Q: What does PBEsol give for ZrSi<sub>3</sub>O<sub>8</sub> (C2/m) (remark: doubtful: it includes the strain energy of another functional's geometry)?
A: The E<sub>f</sub> is -2.78 eV per atom.

Task: estimate the PBEsol result for HgZnSeTe (P3m1) (remark: without LO-TO splitting).
Answer: top zone-centre optical mode 204 cm⁻¹

Task: estimate the LDA result for MoTiSi<sub>4</sub> (P2/c).
Answer: electronic density of states near the Fermi level (within about 0.4 eV) 0.397 states/eV per atom

Q: What does r2SCAN+D3(BJ) give for WTaSe<sub>4</sub> (P-3m1)?
A: The lattice parameter along the a axis is 3.376 angstrom, the cell parameter along the c axis is 25.97 angstrom, the crystal density is 8.819 g/cm^3, the average nearest-neighbour interatomic distance is 2.561 angstrom, the minimum distance from W to its nearest neighbors is 2.546 angstrom and the longest W–X distance (X = first-shell neighbor) is 2.546 angstrom.
Measurements on W0.50Ta0.50Se2 (alloy, CdCl2 type, R-3m) find a density of 8.999 g/cm³ (powder, X-ray density).

Task: estimate the CHGNet 0.3.0 (machine-learned potential) result for BiSbO<sub>4</sub> (Cmmm) (uniaxial [001] strain of +2.4%, laterally clamped).
Answer: strain-induced change in total energy 5.675 meV atom⁻¹ and uniaxial stress σ (positive in tension) 5.146 GPa

Task: estimate the PBE result for ordered Si<sub>0.5</sub>Ge<sub>0.5</sub> (P-3m1).
Answer: directionally averaged hole effective mass (harmonic mean) 0.176 mₑ

Q: What does PBEsol give for Ti2Ta2Si3Ge (Pmm2) (+3.6% biaxial strain in the (001) plane)?
A: The electronic density of states near the Fermi level (within about 0.2 eV) is 0.538 states/eV per atom, the strain-induced change in total energy is 35.08 meV atom⁻¹ and the mean biaxial stress (tension positive) is 9.678 GPa.

Q: What does PET-OMat-S (machine-learned potential) give for WGe<sub>2</sub>SiO<sub>8</sub> (Cmm2)?
A: The bulk elastic modulus is 228 GPa.

Q: What does PBE give for ordered MnGa<sub>0.5</sub>Al<sub>0.5</sub>Ge (P4mm) (-2.4% biaxial strain parallel to (110), zero out-of-plane strain)?
A: The net spin moment is 0.56 μ_B/atom.

Q: What does PET-OMat-S (machine-learned potential) give for Ti<sub>2</sub>LaKO<sub>6</sub> (P4/mmm) (biaxially strained by -3% in the (100) plane)?
A: The strain-induced change in total energy is 26.55 meV atom⁻¹ and the mean biaxial stress (tension positive) is -12.37 GPa.

Q: What does LDA give for a two-dimensional crystal of ordered GeSe<sub>0.5</sub>Te<sub>0.5</sub> (+2% in-plane uniaxial strain perpendicular to the shortest lattice vector)?
A: The directionally averaged hole effective mass (harmonic mean) is 0.195 mₑ.

Q: What does SevenNet-l3i5 (machine-learned potential) give for Sn<sub>2</sub>Mo<sub>3</sub>Hf<sub>3</sub> (R32) (biaxially strained by -1.2% in the (11-20) plane)?
A: The strain-induced change in total energy is 3.418 meV atom⁻¹ and the mean biaxial stress (tension positive) is -2.454 GPa.

Task: estimate the CHGNet 0.3.0 (machine-learned potential) result for Nb<sub>4</sub>HfN<sub>5</sub> (Immm) (under 5 GPa).
Answer: volume 10.9 Å³/atom

Task: estimate the PBEsol result for Cu<sub>2</sub>La (P6/mmm).
Answer: volume 19.8 Å³/atom
Experimentally, it has a volume of 20.81 Å³/atom (diffraction).

Task: estimate the GLLB-SC result for ordered AlP<sub>0.5</sub>Sb<sub>0.5</sub> (R3m) (-3% uniaxial deformation along [0001]).
Answer: calculated band gap E<sub>g</sub> 1.29 eV

Q: What does GFN1-xTB (tight binding) give for CuAu-ordered GaP<sub>0.5</sub>As<sub>0.5</sub>?
A: The bulk elastic modulus is 63 GPa.

Q: What does GFN1-xTB (tight binding) give for ordered WSe<sub>1.75</sub>Te<sub>0.25</sub> (P3m1) (+2% biaxial strain parallel to (0001), zero out-of-plane strain)?
A: The calculated band gap E<sub>g</sub> is 0.93 eV.

Q: What does PBEsol give for In3Ga2Al2As7 (R3m) (+0.5% biaxial strain in the (0001) plane)?
A: The strain-induced change in total energy is 0.480 meV atom⁻¹ and the mean biaxial stress (tension positive) is 0.655 GPa.

Task: estimate the PBEsol result for GaBi<sub>2</sub>ScO<sub>6</sub> (R-3) (biaxially strained by -1% in the (0001) plane).
Answer: lattice parameter along the a axis 5.617 angstrom, cell parameter along the c axis 13.63 angstrom, crystal density 8.406 g/cm^3, average nearest-neighbour interatomic distance 2.072 angstrom, minimum distance from O to its nearest neighbors 1.981 angstrom and longest O–X distance (X = first-shell neighbor) 2.086 angstrom

Q: What does PET-OMat-S (machine-learned potential) give for V3TaNb2C6 (P-6)?
A: The E<sub>f</sub> is -0.03 eV per atom.

Task: estimate the rev-vdW-DF2 result for Ge2SSe (P21/m) (+3.6% biaxial strain in the (001) plane, other dimensions held) (remark: doubtful).
Answer: directionally averaged hole effective mass (harmonic mean) 0.680 mₑ

Q: What does rev-vdW-DF2 give for Ga4TeSe3 (P-3m1)?
A: The calculated direct band gap is 0.424 eV.

Task: estimate the r2SCAN result for MoB<sub>2</sub> (P6<sub>3</sub>/mmc).
Answer: electronic density of states near the Fermi level (within about 0.2 eV) 0.183 states/eV per atom, modulus of rigidity (Hill average) 234.0 GPa, Hill-averaged Young's modulus 554.8 GPa, stiffness matrix element C11 532.2 GPa, stiffness matrix element C12 183.7 GPa and stiffness matrix element C13 89.04 GPa
Experiment gives MoB2 (phase not stated) a Young's modulus of 569 GPa.

Task: estimate the PBEsol result for AlMnLa<sub>2</sub>O<sub>6</sub> (P4/mmm).
Answer: crystal density 6.849 g/cm^3, average nearest-neighbour interatomic distance 2.050 angstrom, lattice parameter along the a axis 3.818 angstrom, cell parameter along the c axis 7.579 angstrom and average distance from the Mn site to its 6 nearest neighbors 1.916 angstrom

Q: What does SevenNet-l3i5 (machine-learned potential) give for a sheet of PtS2?
A: The average in-plane Young's modulus of the sheet is 57.61 N/m.

Task: estimate the rigid-ion Morse (force field) result for rock-salt ZnO.
Answer: bulk elastic modulus 191 GPa
Experiment gives ZnO (Fm-3m) a bulk modulus of 202.5 GPa (powder, 300 K, high-pressure X-ray diffraction).

Task: estimate the PBE result for a two-dimensional crystal of ReVSe<sub>4</sub>.
Answer: ionization energy 5.17 eV

Task: estimate the PBE result for ordered Al<sub>1.5</sub>Ga<sub>0.5</sub>O<sub>3</sub> (Cm) (biaxially strained by +4.5% in the (010) plane).
Answer: longest O–X distance (X = first-shell neighbor) 2.159 angstrom and out-of-plane strain normal to (010) -1.819 %

Task: estimate the GLLB-SC result for 2H-MoTe2 (P63/mmc) (+4.5% biaxial strain in the (0001) plane, other dimensions held).
Answer: calculated band gap E<sub>g</sub> 0.62 eV
In experiments on unstrained MoTe2 (2H, P63/mmc), the band gap is 0.88 eV (300 K, infrared measurement at ambient conditions).

Task: estimate the r2SCAN result for CdV3PbO9 (Cc).
Answer: maximum atom-resolved spin moment 1.000 μ_B

Q: What does SevenNet-0 (machine-learned potential) give for In<sub>3</sub>Ni<sub>6</sub>LiSb<sub>3</sub> (P-6m2)?
A: The volume is 16.6 Å³/atom.

Q: What does PBE give for a two-dimensional crystal of NbTe₄W (+3% in-plane uniaxial strain perpendicular to the shortest lattice vector, other dimensions fixed)?
A: The vacuum work function is 4.92 eV.